Benchmark for roquesite (CuInS2)

Lattice thermal conductivity at 300 K. Calculations give 7.344 W/(m K) with PET-OMat-S (machine-learned potential), 9.1 W/(m K) with Boltzmann equation in r2SCAN, 11.65 W/(m K) with DFT (PBEsol), 8.47 W/(m K) with PET-OMat-S+D3(BJ) (machine-learned potential), 9.92 W/(m K) with Boltzmann equation in r2SCAN+rVV10, 6.65 W/(m K) with Boltzmann equation in PET-MAD, on a structure that the potential relaxed and DFT didn't, by the Boltzmann equation in a learned potential, 8.92 W/(m K) with Boltzmann equation in the hybrid HSE06, by the Boltzmann equation in HSE06, 9.1 W/(m K) with DFT (r2SCAN) and 6.664 W/(m K) with PET-MAD-S 1.6 (machine-learned potential). Measurements give 0.037 W/(cm K), or 3.7 W/(m K) (thermal conductivity, chalcopyrite).

Static dielectric constant. Calculations give 12.1 with DFT (r2SCAN). Measurements give 10.2 (4.2 K, exciton series in photoluminescence).

Bulk modulus. Calculations give 72.51 GPa with PET-OMAD-S (machine-learned potential), 64.48 GPa with PET-OMat-S (machine-learned potential), 82.18 GPa with DFT (LDA), 77 GPa with r2SCAN+rVV10, 75.76 GPa with DFT (PBEsol), 68 GPa with hybrid DFT (HSE06) and 74 GPa with DFT (r2SCAN). In the lab it is 71.1 GPa (chalcopyrite) and 75 GPa.

Formation energy. Calculations give -0.601 eV/atom with DFT (LDA), -0.519 eV/atom with rVV10, -0.525 eV/atom with vdW-DF3-opt2, -0.495 eV/atom with DFT (PBE), -0.645 eV/atom with DFT (r2SCAN), -0.63 eV/atom with r2SCAN+D3, -0.64 eV/atom with r2SCAN+D4, -0.493 eV/atom with SevenNet-l3i5 (machine-learned potential), -0.546 eV/atom with SevenNet-l3i5+D3(BJ) (machine-learned potential), -0.512 eV/atom with DFT (PBEsol), -0.45 eV/atom with revPBE, -0.592 eV/atom with optPBE-vdW, -0.654 eV/atom with PBE0 and -0.619 eV/atom with HSE06+D3. Measurements give -221.7 kJ/mol, or -0.5744 eV/atom (formation enthalpy) and -222 kJ/mol, or -0.574 eV per atom (formation enthalpy, give or take 0.034, from 902 to 1,110 K, by Knudsen-cell mass spectrometry).

Density. Calculations give 4.75 g/cm³ with DFT (r2SCAN), 4.845 g/cm³ with DFT (PBEsol), 4.606 g/cm³ with DFT (PBE), 4.81 g/cm³ with r2SCAN+rVV10, 4.88 g/cm³ with HSE06+D3, 4.674 g/cm³ with hybrid DFT (HSE06) and 4.75 g/cm³ with r2SCANh. Measurements give 4.75 g/cm³ (chalcopyrite) and 4.73 g/cm³ (tetragonal).

Debye temperature. Calculations give 270 K with vdW-DF-cx, 261.9 K with PET-OMAD-S (machine-learned potential), 289 K with DFT (r2SCAN), 281 K with r2SCAN+rVV10, 270 K with optB86b-vdW, 271 K with vdW-DF3-opt2, 275 K with MS2, 289 K with hybrid DFT (HSE06), 293 K with LAK, 290 K with PBE0, 291 K with DFT (LDA), 279 K with DFT (PBE), 294 K with HSEsol and 272 K with BEEF-vdW. In the lab it is 273 K (roquesite, extrapolated to 0 K) and 264 K (bulk).

Band gap. Calculations give 0.00 eV with DFT (LDA), 0.00 eV with optPBE-vdW, 0.00 eV with DFT (PBE), 1.39 eV with HSE06+D3, 0.63 eV with LAK, on the r2SCAN structure, 1.94 eV with PBE0, 1.28 eV with sX-LDA, 1.04 eV with GW (G₀W₀@HSE06), 1.09 eV with r2SCANh, 1.18 eV with HSE06 with spin-orbit coupling, 1.08 eV with B1WC, 0.53 eV with EV93, 0.39 eV with r2SCAN+D3(BJ) and 0.00 eV with DFT (PBEsol). Measurements give 1.55 eV (chalcopyrite), 1.53 eV (chalcopyrite), 1.5 eV (chalcopyrite, 298 K) and 1.56 eV (powder, optical transmission).

Volume. Calculations give 21.21 Å³/atom with PET-MAD-S 1.6 (machine-learned potential), 21.71 Å³/atom with CHGNet 0.3.0 (machine-learned potential), 21.85 Å³/atom with DFT (PBE), 21.47 Å³/atom with rev-vdW-DF2, 20.11 Å³/atom with DFT (LDA), 22.31 Å³/atom with BEEF-vdW, 21.81 Å³/atom with PW91, 21.54 Å³/atom with hybrid DFT (HSE06), 20.78 Å³/atom with DFT (PBEsol), 21.21 Å³/atom with DFT (r2SCAN), 21.5 Å³/atom with PBE0, 20.94 Å³/atom with r2SCAN+rVV10, 20.14 Å³/atom with PET-OMAD-S+D3(BJ) (machine-learned potential) and 20.86 Å³/atom with PET-MAD-S 1.6+D3(BJ) (machine-learned potential). In the lab it is 21.20 Å³/atom (diffraction), 21.22 Å³/atom (diffraction) and 21.04 Å³/atom (diffraction).

Melting point. Calculations give 1132 K with DFT (PBEsol). Measurements give 1400 K (chalcopyrite).

Electronic dielectric constant. Calculations give 9.19 with DFT (r2SCAN) and 7.49 with r2SCAN shifted to the HSE06 gap. Measurements give 6.3 (298 K, from refractive index squared).